PET-OMat-S (machine-learned potential) gives Cd4Zn4S7Se (P3m1, #156) an atomic volume of 24 Å³/atom. PET-MAD-S 1.6 (machine-learned potential) gives MoTaAs3 (C2/m) (+1% uniaxial strain along [100]) a strain energy per atom of 0.667 meV atom⁻¹ and an applied uniaxial stress (σ > 0 for tension) of 1.139 GPa. PBEsol+D3(BJ) predicts that layered hexagonal AlN (P63/mmc, #194) (at a pressure of 10 GPa) has a shear modulus (VRH average) of 129.2 GPa, a VRH-averaged elastic modulus E of 333.0 GPa and an enthalpy difference with respect to wurtzite of 33.40 meV atom⁻¹. Experiment gives AlN (P63mc) at ambient pressure a shear modulus of 130 GPa (polycrystal, ultrasonic) and a Young's modulus of 330 GPa (substrate ceramic). HSE06@PBE gives Li3As (P63/mmc) a calculated E_gap of 1.2 eV. GFN1-xTB (tight binding) gives CSi5 (I-4m2, #119) a lowest zone-centre optic mode frequency (negative when imaginary) of 130.5 1/cm. Stillinger-Weber (force field) gives Cd3SSe2 (I-4m2) an atomic volume of 27 Å³/atom. DFT (PBEsol) predicts that fluorite-type CoSi2 (Fm-3m) (remark: without LO-TO splitting) has a highest optical phonon frequency at Γ of 345 1/cm. DFT (LDA) gives hexagonal BaTiS3 (P63/mmc, #194) (at a pressure of 6 GPa) a calculated E_gap of 0.0 eV. Measurements on BaTiS3 (P63/mmc) at ambient pressure find a band gap of 0.27 eV (lowest infrared absorption edge). HSE06@PBE predicts that InGaPAs (Cm, #8) (-1.5% equibiaxial strain in (001)) has a calculated E_gap of 0.8 eV. PBE+D3(BJ) predicts that 1T-SnSe2 (P-3m1) (+1% uniaxial strain along [1-100]) has a calculated minimum direct energy gap of 0.706 eV. Experiment gives unstrained SnSe2 (CdI2 type, P-3m1) a smallest direct gap of 1.62 eV (single crystal, 300 K, forbidden direct transitions, optical absorption edge). DFT (PBEsol) predicts that MnGa6 (Cmcm, #63) (keeping the MnAl6 lattice) has a mean nearest-neighbour (NN) spacing of 2.487 Å and a ⟨d_NN⟩ (Ga site, 11-fold coordination) of 2.769 Å. PET-OMat-S (machine-learned potential) predicts that CdS (P63mc, #186) has an atomic volume of 26 Å³/atom. In experiments on CdS (F-43m), the volume is 24.81 Å³/atom (diffraction).